At the r2SCAN level, NbW7 (P4/mmm) (at 4 GPa) shows a volume of 15.9 Å³/atom. According to HSE06, Mg2Ta2O7 (Fd-3m) has a volume of 12.0 Å³/atom. According to r2SCAN, Ti8Rh (I4/mmm) (at 12 GPa) has a volume of 15.2 Å³/atom. According to PBEsol, SrMnAs (P4/nmm) (at 4.5 GPa) has a lattice constant a of 3.852 Å, a lattice constant c of 8.140 Å, a density of 5.980 g/cm³, a mean distance to the nearest neighbour of 2.594 Å and a mean distance from the As site to its 4 nearest neighbours of 2.394 Å. At the N12 level, NiPtAg12 (P-1) (remark: doubtful: it includes the strain energy of another functional's geometry) shows a formation energy of 0.04 eV/atom. At the r2SCAN level, Rh2MnIn (P4/mmm) shows a computed band gap of 0.00 eV. At the SevenNet-0 (machine-learned potential) level, MgZr2Pt4Zn (R3m) (ordered, space group R3m, 50% unlike pairs) shows an energy relative to the R-3m order with 100% unlike pairs of 50.88 meV/atom. According to LDA, Ga3Al3N5P (Pmm2) has a density of states within about 0.4 eV of the Fermi level of 0.042 states/eV per atom. According to PBEsol+DMFT, LaNb2Si2C (P4/mmm) has a largest lasting moment of a d shell in the paramagnet of 0.127 μB, a largest instantaneous moment of a d shell of 1.696 μB and a mass enhancement of the quasiparticles of 1.095. According to PBEsol, Ti4Pd4AgAu3 (Imm2) has a formation energy of -0.56 eV/atom. At the optB88-vdW level, AgCu2S2O10 (C2/m) (at 2.5 GPa) shows a computed band gap of 0.00 eV. At the HSE06 level, Lu4FeZn3 (P4/mmm) shows a volume of 20.5 Å³/atom. At the PBEsol level, IrN2 (P21/c) (-2.25% biaxial strain in the (100) plane, other dimensions held) shows a computed band gap of 0.42 eV. According to r2SCAN, Na2UF6 (P321) has a formation energy of -3.61 eV/atom. According to r²SCAN+D3(BJ), C14H9I (Pnma) (at 1.5 GPa) has a lattice constant a of 22.80 Å, a lattice constant b of 9.173 Å, a lattice constant c of 4.657 Å, a density of 2.074 g/cm³, a mean distance to the nearest neighbour of 1.174 Å and a shortest distance from H to its first shell of neighbours of 1.080 Å. In the lab, C14H9I (Pnma) shows a = 23.161, b = 9.844, c = 4.833 Å (293 K, diffraction, on the paper's own axes). At the r2SCAN level, TiPtGeSi (Pmn2_1) shows a density of states within about 0.2 eV of the Fermi level of 0.439 states/eV per atom.